Calculated properties

| Formula | Space group | Case | Method | Result | experimental value |
|---|---|---|---|---|---|
| Pd2Ti4N3 | P-3m1 | - | r2SCAN meta-GGA | mean atomic volume 11.6 Å^3/atom | - |
| perovskite SmInO3 | - | - | r2SCAN meta-GGA | ΔH_f -2.79 eV per atom | - |
| Mg7Be16N15 | C2/m, monoclinic | - | HSE06 hybrid DFT | calculated smallest valence-to-conduction band separation at the same k-point 2.29 eV | - |
| Co2ZrAl | Fm-3m, cubic | - | r2SCAN meta-GGA | ΔH_f -0.51 eV per atom | - |
| Hf3TaFe8 | P3m1, trigonal | - | r2SCAN meta-GGA | mean atomic volume 14.2 Å^3/atom | - |
| delafossite-type copper tantalum nitride | - | - | r2SCAN meta-GGA | ρ 9.15 g/cm³; formation energy ΔE_cp relative to the most competing phases 149 meV atom⁻¹; cohesion energy 6.06 eV per atom | - |
| Tl2InGaTe4 | I-42m, tetragonal | (110) surface plane | r2SCAN+rVV10 | surface energy γ 0.31 J m⁻² | - |
| Pm2SiO4Se | Pbcm | - | r2SCAN meta-GGA | ρ 6.34 g/cm³; formation energy ΔE_cp relative to the most competing phases -53 meV atom⁻¹ | - |
| CaPbSb2O7 | Imma | - | r2SCAN meta-GGA | ΔH_f -1.88 eV per atom | - |
| TlNbV2O8 | Pbcm, orthorhombic | - | r2SCAN meta-GGA | incompressibility 16 GPa | - |
| Mn2Co2Ni2SnGe | R-3m | (10-11) surface | r2SCAN meta-GGA | surface energy γ 1.74 J m⁻² | - |
| La2FeAlO6 | R-3, rhombohedral | ion: H, by: interstitial, directions: 3 | a learned potential (on structures that it relaxed and DFT didn't) | 3D migration barrier of interstitial H (machine-learning potential) 0.34 eV | - |
| Lu4Sn3O12 | P-1, triclinic | carriers: electrons | HSE06 with spin-orbit coupling where it matters, at 300 K | density of states effective mass for electrons m_de with the HSE06 hybrid functional 0.38 mₑ | - |
| PbMn8Si15O40 | P-1 | - | r2SCAN+U | ΔH_f -2.68 eV per atom | - |
| CuMo2N3 | P-6m2 | compare: mixture | DFT (PBEsol) | volume calculated with the PBEsol functional 10.49 Å^3/atom; E_form at the PBEsol level -0.453 eV per atom | - |
| Li12Ge2S5 | R-3m | - | r2SCANh | calculated smallest valence-to-conduction band separation at the same k-point 1.80 eV; calculated electronic band gap E_g with SOC included 1.57 eV; ρ 2.14 g/cm³; formation energy ΔE_cp relative to the most competing phases 20 meV atom⁻¹ | - |
| H2Si2O3 | C2 | - | r2SCAN+D4 | mean atomic volume 12.2 Å^3/atom | H2Si2O3 (R-3): volume = 12.80 Å³/atom (29 K, diffraction) |
| Sr5V3O13 | P-6 | - | HSE06 hybrid DFT | calculated smallest valence-to-conduction band separation at the same k-point 3.76 eV; calculated electronic band gap E_g with SOC included 3.73 eV | - |
| VGa3 | I4/mmm, tetragonal | - | HSE06 hybrid DFT | calculated bandgap energy 0.00 eV | - |
| Ba2Ge4MoSi3O18 | Pm, monoclinic | - | r2SCAN meta-GGA | mean atomic volume 13.8 Å^3/atom | - |
| La4Mg6IrSn6 | Im-3m, cubic | (211) surface plane | r2SCAN meta-GGA | surface energy γ 1.02 J m⁻² | - |
| Mg2Ti5N8 | C2/m, monoclinic | - | r2SCAN meta-GGA | ρ 4.34 g/cm³; formation energy ΔE_cp relative to the most competing phases 43 meV atom⁻¹; cohesion energy 5.93 eV per atom | - |
| double perovskite tricalcium tungstate | - | - | r2SCAN+rVV10 | mean atomic volume 12.7 Å^3/atom | volume = 12.91 Å³/atom (diffraction) |
| Na2Sn3ON2 | Cm, monoclinic | - | r2SCAN+rVV10 | ΔH_f -0.44 eV per atom | - |
| AgCr2F7 | C2/c, monoclinic | - | r2SCAN meta-GGA | ρ 4.56 g/cm³; formation energy ΔE_cp relative to the most competing phases 7 meV atom⁻¹; cohesion energy 4.32 eV per atom | - |
| ZrCo2GaAl4 | I4/mmm, tetragonal | (114) surface plane | r2SCAN meta-GGA | surface energy γ 1.87 J m⁻² | - |
| Ca2IrPd7Al2 | Pmmm, orthorhombic | (001) surface plane | r2SCAN meta-GGA | surface energy γ 1.11 J m⁻² | - |
| B7C2N7 | Cm | - | HSE06 hybrid DFT | calculated bandgap energy 3.19 eV | - |
| Ta8N13 | C2/m, monoclinic | - | r2SCAN meta-GGA | elongation of the Wulff shape 1.12; flatness of the equilibrium crystal habit 1.16; largest {hkl} Wulff area fraction 47 %; ΔE_f (5 nm particle) -1.112 eV per atom; Wulff shape sphericity Ψ 0.88 | - |
| Sc2Hf2GeSi2Se | Cmcm, orthorhombic | - | r2SCAN meta-GGA | magnetization M 0.00 μB/atom | - |
| Ho3Cu3AlSi2 | Pnma, orthorhombic | - | r2SCAN meta-GGA | ρ 7.91 g/cm³; formation energy ΔE_cp relative to the most competing phases 38 meV atom⁻¹; DOS(E_F) 0.34 per eV per atom | - |
| NiGaGe | R-3m, rhombohedral | (01-15) surface plane, NM calculation | r2SCAN meta-GGA | electron work function 4.62 eV | - |